DFT results

palladium(II) sulfide (PdS) (No. 194) by PET-OMAD-S (machine-learned potential) → cell volume per atom 16 A^3/atom; vs measured: PdS (P42/m): volume = 17.07 Å³/atom (diffraction)
DyCuAs<sub>2</sub> (No. 129) by DFT-PBEsol → cell volume per atom 18 A^3/atom; vs measured: volume = 18.57 Å³/atom (295 K, diffraction)
Ta<sub>9</sub>Nb<sub>2</sub> (No. 12) by DFT-r2SCAN → cell volume per atom 18 A^3/atom
In<sub>3</sub>P<sub>2</sub>As (No. 31) by MACE-MPA-0 (machine-learned potential) → cell volume per atom 28 A^3/atom
LiNbSe<sub>3</sub> (No. 148) by DFT-r2SCAN → cell volume per atom 23 A^3/atom
SrAg<sub>2</sub>S<sub>2</sub> (No. 164) by DFT-HSE06 → cell volume per atom 22 A^3/atom
TaNbP<sub>2</sub> (No. 6) by PET-OMAD-S (machine-learned potential) → cell volume per atom 15 A^3/atom
Ca<sub>3</sub>ZnN (No. 221) by DFT (LDA) → cell volume per atom 22 A^3/atom
CoPt2Pd2 (I4/mmm) by DFT-PBEsol → cell volume per atom 14 A^3/atom
Rb<sub>2</sub>TeBr<sub>4</sub>I<sub>2</sub> (No. 12) by DFT-HSE06 → cell volume per atom 41 A^3/atom
Ag3Au3In2 (C2) by MACE-MPA-0 (machine-learned potential) → cell volume per atom 19 A^3/atom
K<sub>2</sub>NaTiOF<sub>5</sub> (No. 107) by DFT-PBEsol → cell volume per atom 14 A^3/atom